First-principles data

| Crystal | Symmetry | System | Method | Remark | Result | measured |
|---|---|---|---|---|---|---|
| hexagonal MoWN<sub>2</sub> | P6<sub>3</sub>/mmc, No. 194 | +1.5% equibiaxial strain in (0001) | vdW-DF-cx | - | near-Fermi-level density of states (DOS, window half-width ≈ 0.2 eV) 0.368 states/eV per atom | - |
| monoclinic Ga<sub>4</sub>Ge<sub>3</sub> | C2/m, No. 12 | - | PBE | - | ρ 5.846 g/cm^3; mean NN distance 2.739 Å; unit-cell parameter a 12.03 Å; lattice parameter b 4.123 Å; unit cell dimension c 6.407 Å; β angle of the conventional unit cell 117.3 degrees | - |
| tetragonal IrTiSr<sub>2</sub>O<sub>6</sub> | P4/mcc, No. 124 | - | PBE+U | doubtful: it includes the strain energy of another functional's geometry | energy relative to the ordered I4/m structure 17.48 meV atom⁻¹ | - |
| hexagonal SnCrAg<sub>4</sub>O<sub>6</sub> | P6<sub>3</sub>22, No. 182 | - | r²SCAN | - | net magnetic moment μ 0.2 μB per atom | - |
| trigonal In<sub>2</sub>BiLaO<sub>6</sub> | P-3m1, No. 164 | - | PBEsol | - | V/N 15 A^3/atom | - |
| cubic SnSe<sub>2</sub>O<sub>6</sub> | Pa-3, No. 205 | uniaxial [001] strain of +0.75% | r²SCAN | - | V/N 16 A^3/atom | - |
| GeC | - | 2D form, uniaxial strain of +0.8% parallel to the shortest primitive vector | GFN1-xTB (tight binding) | - | elastic strain energy 1.071 meV atom⁻¹; 2D uniaxial stress σ (positive in tension) 0.922 N/m | - |
| orthorhombic CdNiSr | Pnma, No. 62 | - | PBE | - | unit-cell parameter a 7.545 Å; lattice parameter b 4.373 Å; unit cell dimension c 8.535 Å | - |
| RbPt2S3 | R-3m | - | r²SCAN | - | theoretical VBM–CBM gap 1.4 eV | - |
| AlGaIn2Sb4 | P-4m2 | +1% axial strain in the [001] direction | r²SCAN | - | V/N 32 A^3/atom | - |
| rhombohedral PbBaOS | R3m, No. 160 | +2% [0001] uniaxial strain, lateral dimensions fixed | RPBE | doubtful | directional harmonic mean hole mass ⟨1/m<sub>h</sub>*⟩⁻¹ 0.795 m₀ | - |
| rhombohedral Fe<sub>2</sub>BiLaO<sub>6</sub> | R3, No. 146 | - | LDA | - | net magnetic moment μ 0.8 μB per atom | - |
| tetragonal HfSiSe | P4/nmm, No. 129 | - | PBE+D3(BJ) | - | V/N 18 A^3/atom | volume = 18.27 Å³/atom (diffraction) |
| zircon-type ScPO4 | I41/amd | -1.5% uniaxial strain along [110] | PET-MAD-S 1.6 (machine-learned potential) | - | V/N 10 A^3/atom | unstrained ScPO4 (I41/amd): volume = 10.50 Å³/atom (diffraction) |
| orthorhombic ScLaS<sub>3</sub> | Pnma, No. 62 | -2.25% equibiaxial strain in (010) | PBEsol | - | directional harmonic mean hole mass ⟨1/m<sub>h</sub>*⟩⁻¹ 0.481 m₀; elastic strain energy 10.63 meV atom⁻¹; average in-plane stress (tensile positive) -3.424 GPa | - |
| In8TeS3Se4 | P3m1 | - | LDA | - | V/N 28 A^3/atom | - |
| tetragonal Cd<sub>2</sub>Rh | P4/mmm, No. 123 | +1.6% equibiaxial strain in (001) | MACE-MPA-0 (machine-learned potential) | without LO-TO splitting | top zone-centre optical mode 183 cm^-1 | - |
| CrAsSe4 | - | sheet, +1.5% biaxial strain in its plane | PBEsol | - | near-Fermi-level density of states (DOS, window half-width ≈ 0.2 eV) 0.500 states/eV per atom; spin polarisation of the electronic states near the Fermi level 23.55 %; maximum local spin moment 2.363 μB; elastic strain energy 4.414 meV atom⁻¹; avg. in-plane σ<sub>2D</sub> (tension > 0) 1.297 N/m | - |
| Sn3Si2Ge5 | R3m | - | MACE-MPA-0 (machine-learned potential) | - | C<sub>44</sub> 21.95 GPa; ν<sub>H</sub> 0.320; estimated Vickers hardness (empirical correlation) 3.909 GPa; v<sub>L</sub> (polycrystal) 4.431 km s⁻¹; transverse sound velocity v<sub>t</sub> of the polycrystalline aggregate 2.282 km s⁻¹; elastic Debye temperature θ<sub>D</sub> 257.1 K | - |
| trigonal Zn<sub>2</sub>SSe | P3m1, No. 156 | -1.2% equibiaxial strain in (0001) | HSE06@PBE | - | theoretical direct gap E<sub>g</sub>,dir 2.626 eV | - |
| hexagonal AlYO<sub>3</sub> | P6<sub>3</sub>/mmc, No. 194 | - | HSE06@PBE | - | theoretical direct gap E<sub>g</sub>,dir 5.778 eV | - |
| villiaumite (NaF) | - | at 2 GPa | HSEsol | - | theoretical direct gap E<sub>g</sub>,dir 8.781 eV | NaF (Fm-3m) at ambient pressure: band gap = 11.5 eV |
| Na4RuPtSb4 | C2/m | - | BLYP | - | near-Fermi-level density of states (DOS, window half-width ≈ 0.2 eV) 0.459 states/eV per atom | - |
| orthorhombic Pt<sub>2</sub>HfBa | Amm2, No. 38 | - | PET-OMAD-S (machine-learned potential) | - | V/N 25 A^3/atom | - |
| cubic CaF<sub>2</sub> | Fm-3m, No. 225 | - | PBEsol | - | theoretical direct gap E<sub>g</sub>,dir 7.466 eV | smallest direct gap = 12.1 eV (far-UV reflectance) |
| cubic TiGe | F-43m, No. 216 | keeping the SnGe lattice | HSEsol | - | theoretical direct gap E<sub>g</sub>,dir 0.903 eV | - |
| monoclinic CrNb<sub>2</sub>Ta<sub>2</sub>N<sub>5</sub> | C2/m, No. 12 | - | SevenNet-l3i5 (machine-learned potential) | - | shear modulus (VRH average) 62.08 GPa; E<sub>Hill</sub> 170.5 GPa; ν<sub>H</sub> 0.373; v<sub>L</sub> (polycrystal) 5.373 km s⁻¹; transverse sound velocity v<sub>t</sub> of the polycrystalline aggregate 2.417 km s⁻¹; elastic Debye temperature θ<sub>D</sub> 371.1 K | - |
| cubic ZnMg<sub>3</sub>O<sub>4</sub> | Pm-3m, No. 221 | - | PBE | - | V/N 10 A^3/atom | - |
| Cd2MgS3 | P3m1 | - | HSE06@PBE | - | theoretical direct gap E<sub>g</sub>,dir 2.545 eV | - |
| orthorhombic Pt<sub>2</sub>GeSi | Pmn2<sub>1</sub>, No. 31 | - | PW91 | - | E<sub>f</sub> -0.5 eV atom⁻¹ | - |
| cubic TlO<sub>4</sub>Cl | F-43m, No. 216 | +3% equibiaxial strain in (001) | LDA | - | V/N 17 A^3/atom | unstrained TlO4Cl (F-43m): volume = 18.36 Å³/atom (diffraction) |
| orthorhombic Ta<sub>3</sub>ZrSi<sub>4</sub> | Pmm2, No. 25 | - | revPBE | - | near-Fermi-level density of states (DOS, window half-width ≈ 0.2 eV) 0.465 states/eV per atom | - |